First-principles data

With LDA, we obtain for ordered ZrIn1.5Al1.5 (space group No. 115) a volume of 18.9 A^3/atom. With PET-MAD-S 1.6+D3(BJ) (machine-learned potential), we obtain for SnC (space group No. 160) a volume of 15.9 A^3/atom. With PBE, we obtain for rock-salt TaC (space group No. 225) (+1% uniaxial deformation along [111]) a volume of 11.3 A^3/atom. Experiment gives unstrained TaC (Fm-3m) a volume of 11.04 Å³/atom (diffraction). With r2SCAN+D3(BJ), we obtain for WNb2ReS8 (space group No. 25) (under biaxial strain of -2% in the (001) plane) a volume of 17.8 A^3/atom.